Compound & Space group & System & expt. & Functional & Remark & Result \\
\hline
C15 YIr$_2$ & No. 227 & substitutional Pd on the Ir site ($\mathrm{Pd_{Ir}}$), 1 in 16 & - & DFT-LDA & - & N(E) within ~0.4 eV of E$_F$ 0.697 states/eV per atom \\
Nb$_3$B$_2$ & No. 127 & substitutional O on the B site ($\mathrm{O_{B}}$), 1 in 12 & - & r2SCAN meta-GGA & - & ΔE$_{sub}$ -0.37 eV \\
Cd$_2$P$_3$I & No. 15 & - & band gap = 1.74 eV (powder) & HSE03 & - & calculated band gap E$_g$ 1.60 eV \\
TiPtSi & No. 216 & substitutional Mn on the Ti site ($\mathrm{Mn_{Ti}}$), 12.5% Mn & - & r2SCAN meta-GGA & - & net μ$_{spin}$ per cell 3 μ_B; maximum site-projected spin moment 3.848 μ_B \\
Fe$_4$Ni & No. 87 & (110) surface, 13.5 Å film & - & DFT (PBE) & - & magnetization M 2.31 Bohr magnetons per atom \\
ZrHf2N4 & Pm & neutral Zr-on-Hf antisite (site 4 of 4), 28-atom cell, from the pure elements & - & r2SCAN+D3(BJ) & doubtful: it includes the strain energy of another functional's geometry & formation enthalpy 0.14 eV \\
Ti$_3$MoN$_2$ & No. 44 & - & - & PET-OMat-S (machine-learned potential) & - & Voigt–Reuss–Hill shear modulus 76.66 GPa; Young's modulus E in the Hill approximation 201.2 GPa; Poisson's ratio (Hill) 0.312; isotropic aggregate V$_P$ 6.889 km/s; polycrystalline transverse sound velocity 3.598 km/s; Debye characteristic temperature from elastic data 516.3 K \\
Pt$_2$SSe$_2$Te & No. 8 & (010) surface, 3.8 Å film & - & DFT (PBE) & - & calculated direct band gap 0.615 eV \\